According to DFT-PBEsol, SrWO4 [P2/c, No. 13] (+1.5% uniaxial strain parallel to [001]) has a calculated Eg^dir of 3.334 eV. According to DFT-PBEsol, Y6WO12 [R-3, No. 148] (uniaxial strain ∥ [0001]: +2%, transverse dimensions constant) has a calculated Eg^dir of 3.136 eV. At the DFT (LDA) level, C26H8Br2F14N2O4 [P-1] (at 0.5 GPa) shows a calculated Eg^dir of 1.758 eV. According to PBEsol+D3(BJ), Na2Al2As3 [P21/c, No. 14] has a calculated Eg^dir of 1.234 eV. At the TM level, CsPtO6I [P312] shows a calculated Eg^dir of 2.350 eV. According to r2SCAN50, BaNiO2 [Cmcm, No. 63] ((100) plane strained biaxially by +2.4%) has a calculated Eg^dir of 6.679 eV. According to r2SCANh, Hf4SnS5Se5 [P3m1, No. 156] has a calculated Eg^dir of 2.033 eV. According to DFT-HSE06, Ag2GeS3 [Cmc21] (+2.4% biaxial strain in the (100) plane, other dimensions held) has a calculated Eg^dir of 1.813 eV, an elastic strain energy of 9.107 meV atom⁻¹ and an average in-plane stress (tensile positive) of 2.656 GPa. Measurements on unstrained Ag2GeS3 (Cmc21) find a smallest direct gap of 2.13 eV (powder, UV-vis diffuse reflectance). According to MS2, Sn2Si5C [I-4] (+1.2% biaxial strain in the (001) plane) has a calculated Eg^dir of 0.683 eV. At the DFT-r2SCAN level, K2SnBr6 [I4/m] (on the lattice of K2GeBr6) shows a calculated Eg^dir of 2.000 eV. At the DFT-HSE06 level, LiHgPS4 [I-4] shows a calculated Eg^dir of 3.574 eV and an orientationally averaged effective hole mass (harmonic average) of 0.977 m_0. According to HSE06+D3(BJ), C28H30O2S2 [P-1] (at 1.5 GPa) has a calculated Eg^dir of 1.476 eV and an orientationally averaged effective hole mass (harmonic average) of 1.771 m_0. At the DFT-HSE06 level, β-WO3 [Pbcn, No. 60] shows a calculated Eg^dir of 2.780 eV and an orientationally averaged effective hole mass (harmonic average) of 1.776 m_0. As measured, WO3 (P21/c) has a smallest direct gap of 3.5 eV (direct optical gap, photoelectrochemical). According to WC, CaLaAgSSe2 [Cmcm, No. 63] has a calculated Eg^dir of 1.702 eV. According to DFT-PBEsol, Ba3V2O8 [C2/m, No. 12] (remark: doubtful: it relaxed to a cell whose proportions differ from the given one's by over 8%) has a calculated Eg^dir of 3.887 eV. In the lab, Ba3V2O8 (R-3m) shows a band gap of 3.8 eV (powder, diffuse reflectance). At the DFT-PBEsol level, KAlSTe [I212121, No. 24] shows a calculated Eg^dir of 2.829 eV. At the DFT-r2SCAN level, Mn4Si7 [P-4c2] (-0.8% uniaxial strain along [001]) shows a calculated Eg^dir of 1.066 eV. When Mn4Si7 (P-4c2) is measured, the smallest direct gap is 0.9 eV (film, optical absorption). According to SG4, Ga3B5N7P [P3m1, No. 156] has a calculated Eg^dir of 0.817 eV. At the DFT-HSE06 level, MgTeMoO6 [P21212] (+3% biaxial strain in the (001) plane, other dimensions held) shows a calculated Eg^dir of 4.364 eV. According to DFT-PBEsol, B5AlN4P2 [R3, No. 146] ((0001) plane strained biaxially by +0.5%) has a calculated Eg^dir of 2.410 eV. At the evGW0@r2SCAN level, ordered SnTe0.25S1.75 [P3m1, No. 156] ((0001) plane strained biaxially by +3%) shows a calculated Eg^dir of 1.860 eV. According to DFT-HSE06, ZnTe [P6422, No. 181] ((11-20) plane strained biaxially by -2.4%) has a calculated Eg^dir of 1.233 eV, an orientationally averaged effective hole mass (harmonic average) of 0.209 m_0, an elastic strain energy of 10.26 meV atom⁻¹ and an average in-plane stress (tensile positive) of -2.556 GPa. When unstrained ZnTe (F-43m) is measured, the band gap is 2.26 eV (298 K) and the hole mass is 0.65 m_e (298 K). At the vdW-DF2 level, C8H6S2 [P21/c, No. 14] shows a calculated Eg^dir of 2.587 eV. According to DFT-r2SCAN, In2F3 [C2/m, No. 12] has a calculated Eg^dir of 2.200 eV. At the DFT-r2SCAN level, LiCu2InTiSe4 [P-42m, No. 111] shows a calculated Eg^dir of 1.362 eV. At the DFT-HSE06 level, ordered MoTe0.25S1.75 [R3m, No. 160] shows a calculated Eg^dir of 2.029 eV. At the LDA (VWN) level, TiSnS2Se2 [P-3m1, No. 164] (remark: doubtful: the gap is so narrow that the bands may be crossed or inverted) shows a calculated Eg^dir of 0.171 eV. According to DFT-HSE06, As3N5 [C2/c, No. 15] (using the P3N5 cell parameters) has a calculated Eg^dir of 4.320 eV. At the DFT (LDA) level, K3Na2AuO2Te [P-4m2, No. 115] ((001) plane strained biaxially by +1%) shows a calculated Eg^dir of 1.618 eV. At the DFT-HSE06 level, K2Ti4O9 [C2/m, No. 12] (+2.4% uniaxial strain parallel to [010]) shows a calculated Eg^dir of 4.929 eV, an orientationally averaged effective hole mass (harmonic average) of 4.362 m_0, an elastic strain energy of 4.277 meV atom⁻¹ and an axial stress under uniaxial loading (tensile positive) of 4.251 GPa. Experimentally, unstrained K2Ti4O9 (C2/m) has a band gap of 3.54 eV (optical absorption edge). At the HSE06+D3 level, InGeTe3 [R-3, No. 148] ((0001) plane strained biaxially by -4.5%) shows a calculated Eg^dir of 0.670 eV, an elastic strain energy of 43.52 meV atom⁻¹ and an average in-plane stress (tensile positive) of -5.047 GPa. According to B3LYP, Ag4CuCl5 [R3m] has a calculated Eg^dir of 2.336 eV.